Formula; Space group; System; Functional; Remark; Volume [Å³/atom]; experiment
Zr5Te4; I4/m, tetragonal; +0.8% biaxial strain in the (001) plane; SevenNet-0 (machine-learned potential); -; 25.9; unstrained Zr5Te4 (I4/m): volume = 24.74 Å³/atom (293 K, diffraction)
Ba2TiSnO6; Fm-3m, cubic; -1.5% biaxial strain in the (001) plane; rigid-ion Morse (force field); -; 13.2; -
CoNi2; C2/m, monoclinic; -; MEAM (force field); -; 11.0; -
Hf2CoIn; P4/mmm, tetragonal; spins alternating (100) planes; PBEsol; -; 18.1; -
In2GeS; Pmn21; -; LDA; -; 26.5; -
Cr4Zn2CN; P-3m1, trigonal; -; PBEsol; -; 10.6; -
MgAl; C2/m, monoclinic; -; vdW-DF-cx; -; 19.7; -
AgAuIn8; C222, orthorhombic; -; PBEsol; -; 24.3; -
ReF6; R-3, rhombohedral; at 4 GPa; r2SCAN+D3(BJ); doubtful: the run may have ended in a false, metastable or unconverged electronic or spin state; 11.8; -
Cr3Ni; Pm-3n; +0.5% biaxial strain in the (001) plane; MEAM (force field); -; 12.2; -
La2AsBi; P4/mmm, tetragonal; -; r²SCAN; -; 33.4; -
C9H5F3MoO3; P1, triclinic; at 2 GPa; r2SCAN+D3(BJ)-ATM; -; 10.5; C9H5F3MoO3 (P1) at ambient pressure: volume = 12.06 Å³/atom (123 K, diffraction)
Sr2PtAl; R3m; -; r²SCAN; -; 34.1; -
KSbF4; C2, monoclinic; -; SevenNet-0 (machine-learned potential); -; 19.1; KSbF4 (Pmmn): volume = 17.79 Å³/atom (diffraction)
Li2Ba2BiSb; Imma, orthorhombic; -1% biaxial strain in the (001) plane; r²SCAN; -; 31.6; -
Li2Ga2SiS6; Cc; -; r2SCAN+SOC; -; 20.8; -
La4BiAs2Te; P2/m, monoclinic; -; PET-OMat-S (machine-learned potential); -; 32.4; -
isoferroplatinum (FePt3); -; -; PBEsol; not the ground state; 14.3; volume = 14.42 Å³/atom (diffraction)
Sn3Pb3S2Te4; Pm, monoclinic; +0.5% uniaxial strain along [100]; HSE06; -; 31.2; -
InAlSe3; Cmc2_1, orthorhombic; -1.5% biaxial strain in the (010) plane; r2SCAN+D3(BJ); -; 25.1; -
Sc2AlGaN4; Pm, monoclinic; -; r²SCAN; -; 12.5; -
Sr4N4ClF; C2, monoclinic; -; PBEsol; -; 18.4; -
Zr5Se4; I4/m; +1% uniaxial strain along [110]; PBEsol; -; 21.5; -
Ti2SiAsTe2; P-4m2, tetragonal; -; BEEF-vdW; -; 21.8; -
MgV5O12; C2, monoclinic; -2% uniaxial strain along [100]; HSE06; -; 13.5; -
CO2; P42/mnm; at 4 GPa; rVV10; -; 11.3; CO2 (Pa-3) at ambient pressure: volume = 14.82 Å³/atom (150 K, diffraction)
Sr3LaTa2Fe2O12; P1, triclinic; spins alternating (001) planes; r²SCAN; -; 12.7; -
AsTe; Fm-3m, cubic; -0.5% uniaxial strain along [001]; PBEsol+SOC; -; 25.0; -
C9H6FNO3S; P-1, triclinic; -; HSE06+D3; -; 10.8; volume = 11.53 Å³/atom (298 K, diffraction)
Zr4PtCu; I422, tetragonal; +2% biaxial strain in the (100) plane; MACE-MPA-0 (machine-learned potential); -; 20.3; -
LaScO3; R-3c; -; PBEsol; -; 13.1; LaScO3 (Pnma): volume = 13.31 Å³/atom (diffraction)
Ti2WCu6; P6/mmm; at 4.5 GPa; r²SCAN; -; 12.6; -